We ran PET-OMAD-S (machine-learned potential) on SrZn2As2 (P-3m1, No. 164) (constrained to the SrZn2Sb2 lattice) and found that its arithmetic mean of the Voigt and Reuss shear moduli is 21.05 GPa, its Young's modulus (Voigt–Reuss–Hill average) is 47.72 GPa, its stiffness matrix element C11 is 52.31 GPa, its stiffness matrix element C12 is 1.94 GPa, its stiffness matrix element C13 is 8.70 GPa and its stiffness matrix element C33 is 52.37 GPa.
We ran SevenNet-l3i5 (machine-learned potential) on YScAlN3 (P3m1) and found that its arithmetic mean of the Voigt and Reuss shear moduli is 92.46 GPa, its Young's modulus (Voigt–Reuss–Hill average) is 236.8 GPa, its stiffness matrix element C11 is 301.5 GPa, its stiffness matrix element C12 is 131.6 GPa, its stiffness matrix element C13 is 94.87 GPa and its stiffness matrix element C33 is 376.6 GPa.
When ScInAlN3 (P3m1) is calculated with LDA, the arithmetic mean of the Voigt and Reuss shear moduli is 135.1 GPa, the Young's modulus (Voigt–Reuss–Hill average) is 338.3 GPa, the stiffness matrix element C11 is 429.0 GPa, the stiffness matrix element C12 is 143.0 GPa and the stiffness matrix element C13 is 110.3 GPa.
When MgGeN2 (R-3m, No. 166) is calculated with PET-OMat-S (machine-learned potential), the arithmetic mean of the Voigt and Reuss shear moduli is 139.9 GPa, the Young's modulus (Voigt–Reuss–Hill average) is 336.6 GPa, the stiffness matrix element C11 is 427.2 GPa, the stiffness matrix element C12 is 110.5 GPa, the stiffness matrix element C13 is 46.84 GPa and the stiffness matrix element C33 is 440.4 GPa.
We ran PET-OMat-S (machine-learned potential) on HfZn3 (Fm-3m, No. 225) and found that its arithmetic mean of the Voigt and Reuss shear moduli is 20.41 GPa, its Young's modulus (Voigt–Reuss–Hill average) is 57.13 GPa, its stiffness matrix element C11 is 130.8 GPa, its stiffness matrix element C12 is 65.66 GPa, its stiffness matrix element C13 is 88.31 GPa and its stiffness matrix element C33 is 109.5 GPa.
When In2GaN3 (P-3m1, No. 164) ((0001)-plane biaxial strain: +2%) is calculated with GGA-PBEsol, the arithmetic mean of the Voigt and Reuss shear moduli is 58.53 GPa, the Young's modulus (Voigt–Reuss–Hill average) is 157.2 GPa, the stiffness matrix element C11 is 252.5 GPa, the stiffness matrix element C12 is 155.9 GPa and the stiffness matrix element C13 is 83.47 GPa.
When GaAl2As2Sb (I-4m2, No. 119) is calculated with PET-OMAD-S+D3(BJ) (machine-learned potential), the arithmetic mean of the Voigt and Reuss shear moduli is 32.25 GPa, the Young's modulus (Voigt–Reuss–Hill average) is 82.84 GPa, the stiffness matrix element C11 is 111.8 GPa, the stiffness matrix element C12 is 28.19 GPa, the stiffness matrix element C13 is 50.72 GPa and the stiffness matrix element C33 is 93.35 GPa.
When CoCuAl3 (P3m1, No. 156) is calculated with PET-OMat-S (machine-learned potential), the arithmetic mean of the Voigt and Reuss shear moduli is 76.54 GPa, the Young's modulus (Voigt–Reuss–Hill average) is 189.2 GPa, the stiffness matrix element C11 is 214.6 GPa, the stiffness matrix element C12 is 79.16 GPa, the stiffness matrix element C13 is 57.48 GPa and the stiffness matrix element C33 is 259.9 GPa.
We ran PET-OMAD-S (machine-learned potential) on chalcopyrite LiInTe2 and found that its arithmetic mean of the Voigt and Reuss shear moduli is 12.01 GPa, its Young's modulus (Voigt–Reuss–Hill average) is 31.36 GPa, its stiffness matrix element C11 is 36.53 GPa, its stiffness matrix element C12 is 20.98 GPa, its stiffness matrix element C13 is 21.82 GPa and its stiffness matrix element C33 is 39.87 GPa.
When PtCuAl3 (P3m1, No. 156) is calculated with EAM (force field) (remark: doubtful: it relaxed to a cell whose proportions differ from the given one's by over 8%), the arithmetic mean of the Voigt and Reuss shear moduli is 12.62 GPa, the Young's modulus (Voigt–Reuss–Hill average) is 36.12 GPa, the stiffness matrix element C11 is 108.7 GPa, the stiffness matrix element C12 is 99.81 GPa, the stiffness matrix element C13 is 59.97 GPa and the stiffness matrix element C33 is 129.9 GPa.
When monoclinic HfO2 is calculated with GGA-PBEsol, the arithmetic mean of the Voigt and Reuss shear moduli is 104.8 GPa, the Young's modulus (Voigt–Reuss–Hill average) is 268.2 GPa, the v_t (polycrystal) is 3.186 km/s and the Debye temperature (elastic) is 471.1 K. Experiment gives it a shear modulus of 109.2 GPa (powder, sonic resonance at room temperature), a Young's modulus of 240 GPa (monoclinic, 298 K) and a Debye temperature of 484 K (polycrystal, from elastic constants, from sonic-resonance elastic moduli).
We ran PET-OMAD-S (machine-learned potential) on Ga2S3 (R-3c, No. 167) and found that its arithmetic mean of the Voigt and Reuss shear moduli is 28.80 GPa, its Young's modulus (Voigt–Reuss–Hill average) is 78.14 GPa, its stiffness matrix element C11 is 148.0 GPa, its stiffness matrix element C12 is 79.23 GPa, its stiffness matrix element C13 is 54.27 GPa and its stiffness matrix element C33 is 147.3 GPa.
We ran PET-OMAD-S (machine-learned potential) on Ca2AsBr (R-3m) and found that its arithmetic mean of the Voigt and Reuss shear moduli is 20.10 GPa, its Young's modulus (Voigt–Reuss–Hill average) is 49.68 GPa, its stiffness matrix element C11 is 66.16 GPa, its stiffness matrix element C12 is 18.17 GPa, its stiffness matrix element C13 is 16.85 GPa and its stiffness matrix element C33 is 48.76 GPa.
We ran GGA-PBEsol on β-HgS (F-43m) and found that its arithmetic mean of the Voigt and Reuss shear moduli is 15.85 GPa, its Young's modulus (Voigt–Reuss–Hill average) is 43.72 GPa, its stiffness matrix element C11 is 71.36 GPa, its stiffness matrix element C12 is 54.69 GPa, its stiffness matrix element C44 is 24.34 GPa and its Poisson's ratio (Hill) is 0.379. In experiments on HgS (F-43m), the C11 is 81.3 GPa (β, 300 K), the C12 is 62.2 GPa (β, 300 K) and the C44 is 26.4 GPa (cubic).
When antifluorite Rb2S (Fm-3m, No. 225) ((001)-plane biaxial strain: -1.6%) is calculated with GGA-PBEsol, the arithmetic mean of the Voigt and Reuss shear moduli is 8.16 GPa, the Young's modulus (Voigt–Reuss–Hill average) is 21.55 GPa, the E(ε) − E(0) is 3.165 meV per atom, the average in-plane stress (tensile positive) is -0.580 GPa and the Poisson's ratio (Hill) is 0.321.
We ran PET-OMAD-S (machine-learned potential) on Hf2TiB6 (R-3m, No. 166) and found that its arithmetic mean of the Voigt and Reuss shear moduli is 217.4 GPa, its Young's modulus (Voigt–Reuss–Hill average) is 497.1 GPa, its highest phonon frequency at q = 0 for the cell used in the calculation is 820.7 cm-1, its ΔE_mix vs. P6/mmm TiB2 and P6/mmm HfB2 is 19.25 meV per atom, its Poisson's ratio (Hill) is 0.143 and its isotropic aggregate V_P is 7.500 km/s.